First-principles data

VTi₂B₂ (P4/mbm)
functional: LDA
volume: 10.6 Å³ per atom

PtPdTe₂O₆ (P1̄)
functional: rVV10
B_0: 44 GPa

GaIn₂N₃ (P3̄m1), at p = 15 GPa
functional: HSE06
theoretical E_gap: 2.07 eV

Au₂GeSe₃ (Cc)
functional: MACE-MPA-0 (machine-learned potential)
shear modulus (VRH average): 10.63 GPa
E_VRH: 27.48 GPa
isotropic Poisson ratio (VRH): 0.292
longitudinal sound velocity v_l (polycrystalline): 2.197 km/s
aggregate shear-wave velocity V_S: 1.191 km/s
Debye temperature (elastic): 133.6 K

NiWTi₂ (Fm3̄m)
functional: PET-OMat-S (machine-learned potential)
formation energy: -0.16 eV atom⁻¹

CuNiZrSi₂ (I4̄m2)
functional: PBEsol
room-temperature resistivity: 12.0 μΩ-cm

MgBaRb₂Sb₂ (P4̄m2)
functional: optB88-vdW
remark: doubtful
m_h* (harmonic average over directions): 2.563 m0

ThAg₂Br₆ (P3̄1m)
functional: rVV10
C33: 28.64 GPa
C44: 5.65 GPa
isotropic Poisson ratio (VRH): 0.341

BaSI (Immm)
functional: sX-LDA
theoretical E_gap: 2.76 eV

RhSbS (P2₁3)
functional: DD-r2SCANH
theoretical E_gap: 1.38 eV

NiPdSi₂ (Pmn2₁)
functional: WC
density of states within about 0.2 eV of the Fermi energy: 0.300 states/eV per atom

CuHg₄ (I4/mmm)
functional: HSE12
volume: 21.5 Å³ per atom

MgSrRb₂Sb₂ (P4̄m2)
functional: PBEsol
frequency of the lowest Γ-point optical mode (negative values denote imaginary frequencies): 52.09 1/cm

Cd₃SSe₂ (Cm)
functional: HISS
theoretical E_gap: 1.98 eV

NiPtGe₂Si₂ (R3̄m), [0001] axis strained uniaxially by -1.2%
functional: PBEsol
frequency of the lowest Γ-point optical mode (negative values denote imaginary frequencies): 58.21 1/cm

MoMnFeAl (P4mm), +1.2% biaxial strain in the (100) plane
functional: r2SCAN
density of states within about 0.2 eV of the Fermi energy: 0.394 states/eV per atom
avg. Fermi velocity v_F: 2.706 10⁵ m/s
strain energy: 4.787 meV/atom
average in-plane normal stress (+ tensile, − compressive): 5.133 GPa

ordered Sc₀.₅Al₀.₅N (I4₁/amd), (110) plane strained biaxially by -3%
functional: r2SCAN
volume: 9.6 Å³ per atom

ordered Ga₀.₄Al₀.₆P₀.₄Sb₀.₆ (R3m)
functional: HSE06
theoretical E_gap: 1.00 eV

Ag₄Au₃ (Immm), [010] axis strained uniaxially by +1.2%
functional: EAM (force field)
volume: 16.8 Å³ per atom

osmium tetroxide (I4̄2m)
functional: DD-r2SCANH
theoretical E_gap: 6.63 eV

GaAuHf (F4̄3m)
functional: LDA
remark: without LO-TO splitting
ω_max(Γ): 183 1/cm

ZnPInS₄ (Imma)
functional: PET-MAD-S 1.6+D3(BJ) (machine-learned potential)
B_0: 78 GPa

ordered YIn₁.₅Al₁.₅ (Pmmm)
functional: HSE06
shear modulus (VRH average): 41.28 GPa
E_VRH: 102.5 GPa
isotropic Poisson ratio (VRH): 0.241
longitudinal sound velocity v_l (polycrystalline): 4.591 km/s
aggregate shear-wave velocity V_S: 2.681 km/s
Debye temperature (elastic): 316.9 K

Au3In (Pm-3m)
functional: PBEsol
volume: 17.9 Å³ per atom
expt.: Au3In (Pmmn): volume 17.98 Å³/atom (diffraction)